{"formula": "ScNbCo2", "sg": "No. 225", "xc": "r2SCAN", "density [g/cm³]": 7.10, "E_hull (compound itself excluded from the hull) [meV/atom]": 26, "cohesive energy per atom [eV atom⁻¹]": 5.18, "density of states at the Fermi level [per eV per atom]": 0.42}
{"formula": "LaPtSi3", "sg": "No. 107", "xc": "PBE", "density [g/cm³]": 7.49, "E_hull (compound itself excluded from the hull) [meV/atom]": -23, "cohesive energy per atom [eV atom⁻¹]": 5.54, "density of states at the Fermi level [per eV per atom]": 0.29}
{"formula": "BaLaCoO4", "sg": "No. 4", "xc": "r²SCAN+U", "maximum local moment m_max [μ_B]": 2.80, "saturation magnetization [T]": 0.00, "energy gain of the FM state over the most stable alternative spin configuration [meV per magnetic atom]": -141}
{"formula": "Ca2C", "sg": "No. 225", "xc": "r²SCAN+rVV10", "formation energy from the elements [eV atom⁻¹]": 0.21}
{"formula": "K2CrOsO6", "sg": "Fm-3m", "xc": "r2SCAN", "net spin moment [μB/atom]": 0.20}
{"formula": "YNbN2", "sg": "No. 194", "xc": "r2SCAN", "net spin moment [μB/atom]": 0.00}
{"formula": "Ba2FeWO6 double perovskite", "sg": "No. 225", "xc": "HSE06", "theoretical band gap Eg [eV]": 1.99}
{"formula": "PdMoF7", "sg": "No. 74", "xc": "r²SCAN+U", "formation energy from the elements [eV atom⁻¹]": -2.20}
{"formula": "BaZrSe3", "sg": "Pnma", "xc": "r2SCAN", "shear modulus μ [GPa]": 30, "E [GPa]": 78}
{"formula": "LiBeBO3", "sg": "No. 4", "xc": "r2SCAN", "density [g/cm³]": 2.63, "E_hull (compound itself excluded from the hull) [meV/atom]": 47, "cohesive energy per atom [eV atom⁻¹]": 6.00}
{"formula": "CdGaAlS4", "sg": "No. 16", "xc": "HSEsol", "theoretical direct band gap [eV]": 3.12, "density [g/cm³]": 3.63, "E_hull (compound itself excluded from the hull) [meV/atom]": 33}
{"formula": "double perovskite Ba2CdWO6", "sg": "No. 225", "case": "gap: HSE06", "xc": "the Bethe-Salpeter equation (on r²SCAN's bands, from HSE06's gap)", "first optically allowed excitonic transition energy (using the HSE06 bandgap) [eV]": 3.97}
{"formula": "FeRhIr", "sg": "No. 107", "xc": "r2SCAN", "net spin moment [μB/atom]": 0.00}
{"formula": "MoClF2", "sg": "No. 74", "xc": "r2SCAN", "theoretical band gap Eg [eV]": 1.62}
{"formula": "KCuSe", "sg": "No. 167", "observed": "KCuSe (P63/mmc): volume 24.06 Å³/atom (diffraction)", "xc": "r²SCAN+rVV10", "volume [A^3/atom]": 28.3}
{"formula": "Ca2Co2Si", "sg": "No. 15", "xc": "r2SCAN", "net spin moment [μB/atom]": 0.00}